With DFT-PBEsol, we obtain for a neutral missing silicon atom (site 2 of 4) in ordered Zr$_{0.5}$Ti$_{0.5}$Si$_2$ (Amm2) (30-atom supercell, elemental reference states) an E$_f$ of 1.45 eV.
With DFT (LDA), we obtain for MnP-type PdSi (100) (slab thickness = 13.9 Å) an E$_{vac}$ − E$_F$ of 5.12 eV.
With PBE+D3(BJ), we obtain for a 2D form of TaSSe (P6$_3$mc) (number of layers: 4) a cleavage energy of 0.61 J m⁻².
With DFT-PBEsol, we obtain for a neutral F interstitial in HfTiO4 (P21/m) (24-atom cell) a maximum host-atom displacement Δr$_{max}$ of 0.472 angstrom.
Calculations on delafossite InCuO$_2$ (10-10) (slab thickness = 3.8 Å) with DFT (LDA) (remark: doubtful: it includes the strain energy of another functional's geometry) yield a specific surface energy of 1.39 J m⁻².
Calculations on WRuO4 (Cmmm) with DFT-PBE (remark: without LO-TO splitting) yield an ω$_{max}$(Γ) of 738 cm⁻¹.
With r2SCAN+rVV10, we obtain for Nb$_2$Zr$_2$Hf$_2$C$_3$N$_3$ (Pm) a density of electronic states g(E) within roughly 0.4 eV on either side of the Fermi level of 0.247 states/eV per atom.
With PET-OMat-S (machine-learned potential), we obtain for RbNiCl3 (P63/mmc) an elastic modulus C$_{11}$ of 29.31 GPa, an elastic modulus C$_{12}$ of 10.41 GPa, an elastic modulus C$_{13}$ of 5.98 GPa, an elastic modulus C$_{33}$ of 48.50 GPa and an elastic modulus C$_{44}$ of -0.62 GPa. Measurements on RbNiCl3 (P63/mmc) find a C11 of 37.1 GPa (295 K, Brillouin scattering) and a C33 of 54.2 GPa (at room temperature, by Brillouin scattering).